According to DFT (LDA), Os2P2NCl (space group Pc) has an E_f of -0.09 eV per atom.
As measured, Si (Fd-3m) has a bulk modulus of 99 GPa (experimental reference value). According to GFN1-xTB (tight binding), hexagonal diamond Si (space group P63/mmc, no. 194) has a bulk modulus K of 83 GPa.
According to PET-OMat-S (machine-learned potential), Co3Mn3Si2 (space group P-4m2, no. 115) has an E_f of -0.30 eV per atom.
At the DFT (PBE) level, CuCs2O2 (space group I4/mmm, no. 139) shows a DOS near EF (about ±0.2 eV) of 0.723 states/eV per atom, a degree of spin polarisation around EF of -99.25 % and a maximum local spin moment of 0.357 μ_B.
In experiments on ZnO (phase not stated), the band gap is 3.2 eV (probably optical gap). According to DFT (PBE), body-centered tetragonal ZnO has a calculated energy gap of 0.75 eV.
According to DFT (LDA), NbFeSe4 (space group P-6m2, no. 187) (+2.4% equibiaxial strain in (0001), other strain components zero) has a DOS near EF (about ±0.2 eV) of 0.767 states/eV per atom, a degree of spin polarisation around EF of -20.50 % and a maximum local spin moment of 1.604 μ_B.
According to PET-OMat-S (machine-learned potential), Pb5Si6 (space group C2/c, no. 15) (P = 6 GPa) has an average volume per atom of 22.3 A^3/atom.
At the DFT (r2SCAN) level, In2BiLaO6 (space group R32, no. 155) (remark: doubtful: it includes the strain energy of another functional's geometry) shows an E_f of -2.14 eV per atom.
At the DFT (PBEsol) level, AlY2ScO6 (space group P-6m2, no. 187) (lattice parameters set to ScIn2AlO6 values) shows a calculated smallest valence-to-conduction band gap at the same k-point of 2.906 eV.
Experimentally, W2NiLi2O8 (P-1) has an ordered moment of 1.8 μB (for Ni, at 1.5 K, by neutron diffraction, on a powder). According to SCAN, W2NiLi2O8 (space group P-1, no. 2) has a maximum local spin moment of 1.671 μ_B.
According to DFT (LDA), β-InSe (space group P63/mmc) (-0.8% biaxial strain in the (0001) plane) has an average volume per atom of 27.7 A^3/atom.
Experiment gives Ba0.5Sr0.5TiO3 (alloy, Pm-3m) an optical gap of 3.2 eV (film, spin-coated at 8000 rpm on Si(100), annealed 850 C, reflectance Tauc plot). According to DFT (PBEsol), BaSrTi2O6 (space group Fm-3m) (+2.25% shear strain between [001] and [110]) has a calculated energy gap of 1.68 eV.
At the DFT (PBE) level, VHfO4 (space group P-4m2, no. 115) (P = 20 GPa) shows a maximum local spin moment of 1.042 μ_B.
In the lab, AgMg (Pm-3m) shows a = 3.31 Å (CsCl type, 298 K) and a density of 6.013 g/cm³ (beta', single crystal, 350 K). At the DFT (PBEsol) level, β′-AgMg shows an a of 3.282 Å, a crystal density of 6.209 g cm⁻³ and a mean nearest-neighbour (NN) spacing of 2.842 Å.
At the DFT (PBE) level, CoTe (space group P63/mmc, no. 194) shows an average volume per atom of 17.4 A^3/atom.
At the r2SCAN+D3(BJ) level, wurtzite AlN (space group P63mc, no. 186) (-1.6% equibiaxial strain in (10-10)) shows a me* of 0.32 m_e.
As measured, HfS2 (P-3m1) has a band gap of 1.9 eV. According to DFT (PBEsol), CdI2-type HfS2 has a calculated energy gap of 0.75 eV.
According to BLYP, GaInAsBi (space group Pmm2, no. 25) (lattice parameters set to GaInAsSb values) has a calculated energy gap of 0.00 eV.
According to PET-OMAD-S+D3(BJ) (machine-learned potential), Ti3Si3N8 (space group P-6, no. 174) has a Hill shear modulus of 47.40 GPa, a VRH-averaged elastic modulus E of 130.5 GPa, a c11 of 226.5 GPa, a c12 of 160.6 GPa, a c13 of 118.2 GPa and a c33 of 356.1 GPa.
At the DFT (PBEsol) level, RuCoNiSi6 (space group P3m1) shows an a of 3.830 Å, a unit cell dimension c of 9.541 Å, a crystal density of 5.306 g cm⁻³, a mean nearest-neighbour (NN) spacing of 2.320 Å, a minimum first-shell distance around Ni of 2.335 Å and a longest Ni–neighbour distance in the first coordination sphere of 2.357 Å.
At the PET-OMAD-S+D3(BJ) (machine-learned potential) level, ZnCdGe4O10 (space group Amm2, no. 38) (-1.6% equibiaxial strain in (001)) (remark: doubtful: it relaxed to a cell whose proportions differ from the given one's by over 8%) shows an E(ε) − E(0) of 3.603 meV per atom and a mean in-plane normal stress in the tension-positive convention of -3.313 GPa.
At the DFT (PBE) level, Al3ScN4 (space group Pm-3m, no. 221) shows an average volume per atom of 9.4 A^3/atom.
According to rev-vdW-DF2, SrBrI (space group P3m1, no. 156) has a bulk modulus K of 13 GPa.
At the PBE+D3(BJ) level, Al2Se2Te (space group R-3m, no. 166) shows a crystal density of 4.953 g cm⁻³, a mean nearest-neighbour (NN) spacing of 2.563 Å, an a of 3.748 Å, a unit cell dimension c of 28.07 Å and a mean distance between the aluminum site and the 3 closest atoms of 2.475 Å.